The (101) surface of Hf4NbZn5 (space group P4/mmm) (13.0 Å film) was studied in HSE06, where its calculated E_gap equals 0.0 eV.
The (11-20) surface plane of magnesium zinc oxide MgZn2O3 (space group P-3m1, no. 164) (4.5 Å thin film) was studied in r2SCAN, where its calculated E_gap equals 0.2 eV. When MgZn2O3 (alloy, P63mc) is measured, the band gap is 3.99 eV (film, optical transmission).
Within HSE06, the (10-10) surface plane of hafnium cobalt germanide Hf2Co3Ge (space group P6_3/mmc, no. 194) (8.6 Å thin film) is found to have a calculated E_gap of 0.0 eV.
The (100) surface plane of Pb7S5Se2 (space group P-1, no. 2) (8.2 Å thin film) was studied in HISS, where its calculated E_gap equals 1.9 eV.
The (100) surface plane of potassium palladium hydride KPdH (space group Cmcm, no. 63) (8.2 Å thin film) was studied in HISS+SOC, where its calculated E_gap equals 1.6 eV.
Within HISS, the (100) surface plane of sodium magnesium indium selenide NaMg2InSe4 (space group I-42m, no. 121) (6.2 Å thin film) is found to have a calculated E_gap of 2.6 eV.
Within HSE06, the (100) surface of EuHBr (space group P4/nmm) (4.1 Å film) is found to have a calculated E_gap of 2.3 eV.
The (10-11) surface plane of intermetallic Ru5Ni2 (space group R-3m, no. 166) (11.4 Å thin film) was studied in PBEsol, where its calculated E_gap equals 0.0 eV.
Within rVV10, a two-dimensional structure of palladium vanadium telluride PdV2Te6 (space group C2/m, no. 12) (1-layer-thick film) is found to have a calculated E_gap of 0.0 eV.
Within PBEsol, the (10-10) surface plane of potassium zinc antimonide K4ZnSb2 (space group R-3m, no. 166) (8.6 Å thin film) is found to have a calculated E_gap of 0.5 eV.
Within HSE06, the scandium zirconium nitride Sc4ZrN4 (space group I4/m, no. 87) is found to have a calculated E_gap of 0.0 eV.
Within HSE06+D3, a two-dimensional structure of CaFAt (space group P4/nmm, no. 129) (1-layer-thick film) is found to have a calculated E_gap of 4.2 eV.
Within HSE06, the (10-11) surface plane of Sb3Te2 (space group R-3m, no. 166) (10.9 Å thin film) is found to have a calculated E_gap of 0.0 eV.
The (010) surface plane of scandium iron carbide Sc3FeC4 (space group Immm, no. 71) (8.6 Å thin film) was studied in HSE06, where its calculated E_gap equals 0.0 eV. In the lab, bulk Sc3FeC4 (Immm) shows a band gap of 0 eV (a metal, no gap).
Within HSE03, Mo3SiGe5 (space group C2, no. 5) is found to have a calculated E_gap of 0.2 eV.
CaC4O4 (space group I4_1/amd, no. 141) was studied in HISS, where its calculated E_gap equals 6.3 eV.